{"formula": "NiCo₃As₄Te₄", "sg": "R3, #146", "xc": "a learned potential, on a structure that the potential relaxed and DFT didn't", "V_MLIP (MLIP-relaxed geometry, not DFT-relaxed) [Å³/atom]": 17.85, "ΔEf with both energy and relaxation from an ML potential instead of DFT [eV/atom]": -0.300, "ML-potential decomposition energy (negative if stable, structure relaxed by the potential and not by DFT) [meV per atom]": 36}
{"formula": "Rb2MnTeO6", "sg": "P-3m1", "xc": "a learned potential, on a structure that the potential relaxed and DFT didn't", "V_MLIP (MLIP-relaxed geometry, not DFT-relaxed) [Å³/atom]": 16.31, "ΔEf with both energy and relaxation from an ML potential instead of DFT [eV/atom]": -1.618, "ML-potential decomposition energy (negative if stable, structure relaxed by the potential and not by DFT) [meV per atom]": 62}
{"formula": "V₃OsN", "sg": "Im-3, #204", "xc": "a learned potential, on a structure that the potential relaxed and DFT didn't", "V_MLIP (MLIP-relaxed geometry, not DFT-relaxed) [Å³/atom]": 11.91, "ΔEf with both energy and relaxation from an ML potential instead of DFT [eV/atom]": -0.576, "ML-potential decomposition energy (negative if stable, structure relaxed by the potential and not by DFT) [meV per atom]": 145}
{"formula": "Zr₂BeB₃", "sg": "Cmmm, #65", "xc": "a learned potential, on a structure that the potential relaxed and DFT didn't", "V_MLIP (MLIP-relaxed geometry, not DFT-relaxed) [Å³/atom]": 10.79, "ΔEf with both energy and relaxation from an ML potential instead of DFT [eV/atom]": -0.843, "ML-potential decomposition energy (negative if stable, structure relaxed by the potential and not by DFT) [meV per atom]": 38}
{"formula": "ditantalum pentoxide", "sg": "C2/m, #12", "xc": "a learned potential, on a structure that the potential relaxed and DFT didn't", "V_MLIP (MLIP-relaxed geometry, not DFT-relaxed) [Å³/atom]": 12.27, "ΔEf with both energy and relaxation from an ML potential instead of DFT [eV/atom]": -3.019, "ML-potential decomposition energy (negative if stable, structure relaxed by the potential and not by DFT) [meV per atom]": 67, "observed": "Ta2O5 (Pmmm): volume = 12.73 Å³/atom (diffraction); Ta2O5 (β): formation enthalpy = -489 kcal/mol (powder, 298.15 K, combustion bomb calorimetry)"}
{"formula": "Ti₃V₂PtB₈", "sg": "Pmmm, #47", "xc": "a learned potential, on a structure that the potential relaxed and DFT didn't", "V_MLIP (MLIP-relaxed geometry, not DFT-relaxed) [Å³/atom]": 9.15, "ΔEf with both energy and relaxation from an ML potential instead of DFT [eV/atom]": -0.894, "ML-potential decomposition energy (negative if stable, structure relaxed by the potential and not by DFT) [meV per atom]": 56}
{"formula": "Ba3TaF11", "sg": "Cm", "xc": "a learned potential, on a structure that the potential relaxed and DFT didn't", "V_MLIP (MLIP-relaxed geometry, not DFT-relaxed) [Å³/atom]": 15.25, "ΔEf with both energy and relaxation from an ML potential instead of DFT [eV/atom]": -3.850, "ML-potential decomposition energy (negative if stable, structure relaxed by the potential and not by DFT) [meV per atom]": 92}
{"formula": "MgTiO₂", "sg": "R3m, #160", "xc": "a learned potential, on a structure that the potential relaxed and DFT didn't", "V_MLIP (MLIP-relaxed geometry, not DFT-relaxed) [Å³/atom]": 9.32, "ΔEf with both energy and relaxation from an ML potential instead of DFT [eV/atom]": -2.836, "ML-potential decomposition energy (negative if stable, structure relaxed by the potential and not by DFT) [meV per atom]": 106}
{"formula": "Ce₃Sc₂N₆", "sg": "C2/m, #12", "xc": "a learned potential, on a structure that the potential relaxed and DFT didn't", "V_MLIP (MLIP-relaxed geometry, not DFT-relaxed) [Å³/atom]": 15.05, "ΔEf with both energy and relaxation from an ML potential instead of DFT [eV/atom]": -1.459, "ML-potential decomposition energy (negative if stable, structure relaxed by the potential and not by DFT) [meV per atom]": 255}
{"formula": "Hf₉Ge₂C₈", "sg": "R-3m, #166", "xc": "a learned potential, on a structure that the potential relaxed and DFT didn't", "V_MLIP (MLIP-relaxed geometry, not DFT-relaxed) [Å³/atom]": 13.55, "ΔEf with both energy and relaxation from an ML potential instead of DFT [eV/atom]": -0.970, "ML-potential decomposition energy (negative if stable, structure relaxed by the potential and not by DFT) [meV per atom]": 55}
{"formula": "Ti2PdBi", "sg": "I4/mmm", "xc": "a learned potential, on a structure that the potential relaxed and DFT didn't", "V_MLIP (MLIP-relaxed geometry, not DFT-relaxed) [Å³/atom]": 20.99, "ΔEf with both energy and relaxation from an ML potential instead of DFT [eV/atom]": -0.138, "ML-potential decomposition energy (negative if stable, structure relaxed by the potential and not by DFT) [meV per atom]": 265}
{"formula": "GeB2O4", "sg": "P21", "xc": "a learned potential, on a structure that the potential relaxed and DFT didn't", "V_MLIP (MLIP-relaxed geometry, not DFT-relaxed) [Å³/atom]": 9.26, "ΔEf with both energy and relaxation from an ML potential instead of DFT [eV/atom]": -2.148, "ML-potential decomposition energy (negative if stable, structure relaxed by the potential and not by DFT) [meV per atom]": 201}